Calculations on cubic Mg₃La (space group Fm3̄m) with r²SCAN yield an E_f of -0.2 eV/atom. In experiments on Mg3La (Fm-3m), the formation enthalpy is -12.9 kcal/mol, or -0.14 eV/atom (298 K). Calculations on Zr2Co3Al (space group R-3m) with TPSS (remark: doubtful: it includes the strain energy of another functional's geometry) yield an E_f of -0.4 eV/atom. Calculations on monoclinic LuCuSe₂ (space group C2/m) with r²SCAN yield an E_f of -1.4 eV/atom. Calculations on trigonal ordered Ga₀.₂₅Al₀.₇₅As₀.₂₅Sb₀.₇₅ (space group P3m1) with GGA-PBEsol yield an E_f of -0.1 eV/atom. Calculations on orthorhombic TiMoN (space group Pmn2₁) with BEEF-vdW yield an E_f of -0.8 eV/atom. With PET-OMAD-S (machine-learned potential), we obtain for SrPdTe (space group I41md) an E_f of -1.1 eV/atom. Calculations on orthorhombic CaLaPd (space group Cmcm) with SevenNet-l3i5 (machine-learned potential) yield an E_f of -0.6 eV/atom. With BLYP, we obtain for hexagonal NaScCdH₆ (space group P6̄) an E_f of -0.3 eV/atom. Calculations on tetragonal ordered Mg₀.₅Zn₀.₅GeP₂ (space group I4̄) with AM05 (remark: doubtful: it includes the strain energy of another functional's geometry) yield an E_f of -0.2 eV/atom. Calculations on LaY3Se4 (space group Pm-3m) with PET-OMAD-S (machine-learned potential) yield an E_f of -1.8 eV/atom. With LDA, we obtain for Ba2AuP (space group R3m) (remark: doubtful: it includes the strain energy of another functional's geometry) an E_f of -0.8 eV/atom. Calculations on monoclinic Na₂SnCl₄F₂ (space group C2/m) with SevenNet-0 (machine-learned potential) yield an E_f of -1.8 eV/atom. With LDA, we obtain for ScSb3SeTe5 (space group Pm) an E_f of -0.4 eV/atom. Calculations on tetragonal WIr₄Al₃ (space group P4/mmm) with GGA-PBEsol yield an E_f of -0.7 eV/atom. Calculations on hexagonal FeSi (iron monosilicide) (space group P6/mmm) with MACE-MPA-0 (machine-learned potential) yield an E_f of -0.3 eV/atom. Experimentally, FeSi (P213) has a formation enthalpy of -19 kcal/mol (298 K). With HSE, we obtain for cubic La₇Zn (space group Fm3̄m) (remark: doubtful: it includes the strain energy of another functional's geometry) an E_f of 0.0 eV/atom. With optB86b-vdW, we obtain for Sn2C3 (space group I-4m2) (remark: doubtful: it includes the strain energy of another functional's geometry) an E_f of 1.2 eV/atom. Calculations on Li2GaAlO4 (space group I-4) with GGA-PBEsol yield an E_f of -2.4 eV/atom. With MS1, we obtain for tetragonal Zr₃Pd₄Sb₄ (space group I4̄2m) an E_f of -0.9 eV/atom. With RPA@PBEsol, we obtain for cubic FeNi₂Ge (space group Fm3̄m) (remark: doubtful: it includes the strain energy of another functional's geometry) an E_f of -0.1 eV/atom. In the lab, FeNi2Ge (alloy, Pm-3m) shows a formation enthalpy of -103.2 kJ/mol (high-temperature direct reaction calorimetry). With MACE-MPA-0 (machine-learned potential), we obtain for YIr2Ga2 (space group I4/mmm) an E_f of -0.7 eV/atom. With GGA-PBEsol, we obtain for tetragonal Cs₂PdBr₄ (cesium tetrabromopalladate(II)) (space group I4/mmm) an E_f of -1.3 eV/atom. Calculations on monoclinic Be₃ZnAt₈ (space group C2) with rVV10 yield an E_f of -0.5 eV/atom. Calculations on monoclinic ordered Cs₀.₅Rb₀.₅H₂P (space group Pm) with GGA-PBEsol yield an E_f of -0.3 eV/atom.